Computed values

In experiments on NiFe2O4 (Fd-3m), the shear modulus is 73.4 GPa (polycrystal, 298 K) and the Young's modulus is 180 GPa. We ran r2SCAN+U on NiFe2O4 (Pmma) and found that its shear modulus is 74 GPa and its Young's modulus is 195 GPa.
When NiSO<sub>3</sub>·5H<sub>2</sub>O (P1, no. 1) is calculated with r2SCAN+rVV10, the shear modulus is 19 GPa and the Young's modulus is 51 GPa.
We ran DFT-r2SCAN on CdFe<sub>3</sub>Ba<sub>2</sub>As<sub>4</sub> (P4/nmm, no. 129) and found that its shear modulus is 32 GPa and its Young's modulus is 80 GPa.
We ran DFT-r2SCAN on BeZnP2 (Cmcm) and found that its shear modulus is 48 GPa and its Young's modulus is 122 GPa.
When Sn<sub>2</sub>SrAs<sub>2</sub> (R-3m, no. 166) is calculated with DFT-r2SCAN, the shear modulus is 33 GPa and the Young's modulus is 79 GPa.
When CrCoLi<sub>2</sub>O<sub>4</sub> (R-3m, no. 166) is calculated with r2SCAN+U, the shear modulus is 96 GPa and the Young's modulus is 237 GPa.
When MoF<sub>4</sub> (I4/mmm, no. 139) is calculated with r2SCAN+U+rVV10, the shear modulus is 44.4 GPa and the Young's modulus is 109 GPa.
We ran DFT-r2SCAN on MnYSi (P4/nmm, no. 129) and found that its shear modulus is 66 GPa and its Young's modulus is 157 GPa.
In the lab, InSb (F-43m) shows a shear modulus of 22.1 GPa (isotropic average of measured elastic constants). In the lab, InSb (zincblende, F-43m) shows a Young's modulus of 61.9 GPa (isotropic polycrystal average). When InSb (C2/m) is calculated with r2SCAN+rVV10, the shear modulus is 18 GPa and the Young's modulus is 48 GPa.
We ran r2SCAN+rVV10 on Rb<sub>3</sub>SeS<sub>2</sub> (P-62m, no. 189) and found that its shear modulus is 8 GPa and its Young's modulus is 21 GPa.
When BeNO<sub>3</sub>F (R3, no. 146) is calculated with r2SCAN+rVV10, the shear modulus is 5.7 GPa and the Young's modulus is 13.8 GPa.
When Ni<sub>3</sub>ScH (P6<sub>3</sub>/mmc, no. 194) is calculated with DFT-r2SCAN, the shear modulus is 79 GPa and the Young's modulus is 203 GPa.
We ran DFT-r2SCAN on Zn<sub>5</sub>Rh<sub>6</sub>Hf (Cmmm, no. 65) and found that its shear modulus is 81 GPa and its Young's modulus is 214 GPa.
We ran DFT-r2SCAN on Cs<sub>8</sub>TeSe<sub>3</sub> (Pm-3m, no. 221) and found that its shear modulus is 5 GPa and its Young's modulus is 13 GPa.
We ran DFT-r2SCAN on Zn<sub>3</sub>P<sub>2</sub>O<sub>8</sub> (P-1, no. 2) and found that its shear modulus is 41 GPa and its Young's modulus is 107 GPa.
When C-type GaP3O9 (Cc) is calculated with DFT-r2SCAN, the shear modulus is 55 GPa and the Young's modulus is 130 GPa.
We ran r2SCAN+U on TcTi<sub>2</sub>Mn<sub>3</sub>O<sub>9</sub> (P3c1, no. 158) and found that its shear modulus is 79 GPa and its Young's modulus is 208 GPa.
We ran DFT-r2SCAN on V<sub>2</sub>Ta<sub>4</sub>Sr<sub>5</sub>Ba<sub>2</sub>O<sub>21</sub> (R32, no. 155) and found that its shear modulus is 78 GPa and its Young's modulus is 198 GPa.
We ran DFT-r2SCAN on Sn<sub>2</sub>TiO<sub>4</sub> (C2/m, no. 12) and found that its shear modulus is 20 GPa and its Young's modulus is 50 GPa.
When Mn<sub>2</sub>LiF<sub>9</sub> (P321, no. 150) is calculated with DFT-r2SCAN, the shear modulus is 19 GPa and the Young's modulus is 46 GPa.
When GaO (Pnma, no. 62) is calculated with r2SCAN+rVV10, the shear modulus is 64 GPa and the Young's modulus is 158 GPa.
We ran r2SCAN+rVV10 on inverse perovskite Ba<sub>3</sub>SiO and found that its shear modulus is 23 GPa and its Young's modulus is 59 GPa.
When Ni<sub>3</sub>CoFe<sub>2</sub>B<sub>3</sub> (Fmmm, no. 69) is calculated with DFT-r2SCAN, the shear modulus is 125 GPa and the Young's modulus is 322 GPa.
When VOs2 (I41/amd) is calculated with DFT-r2SCAN, the shear modulus is 148 GPa and the Young's modulus is 387 GPa.
We ran DFT-r2SCAN on AlBeMn<sub>4</sub>B<sub>4</sub> (Pmmm, no. 47) and found that its shear modulus is 147 GPa and its Young's modulus is 326 GPa.
When CoAlO3 (R-3) is calculated with DFT-r2SCAN, the shear modulus is 158 GPa and the Young's modulus is 396 GPa.
When Ra2SiO4 (C2/c) is calculated with DFT-r2SCAN, the shear modulus is 30 GPa and the Young's modulus is 79 GPa.
We ran DFT-r2SCAN on Al<sub>4</sub>Nb<sub>2</sub>Y (I4/mmm, no. 139) and found that its shear modulus is 82 GPa and its Young's modulus is 200 GPa.
We ran r2SCAN+U on V<sub>8</sub>BaO<sub>20</sub> (P2, no. 3) and found that its shear modulus is 17 GPa and its Young's modulus is 44 GPa.
We ran DFT-r2SCAN on Fe<sub>2</sub>Ti<sub>4</sub>Mg (I4/mmm, no. 139) and found that its shear modulus is 49 GPa and its Young's modulus is 126 GPa.
When CuNi9O10 (P-1) is calculated with r2SCAN+U+rVV10, the shear modulus is 93 GPa and the Young's modulus is 244 GPa.
When Pt<sub>3</sub>Zr<sub>5</sub>C (P6<sub>3</sub>/mcm, no. 193) is calculated with DFT-r2SCAN, the shear modulus is 56 GPa and the Young's modulus is 151 GPa.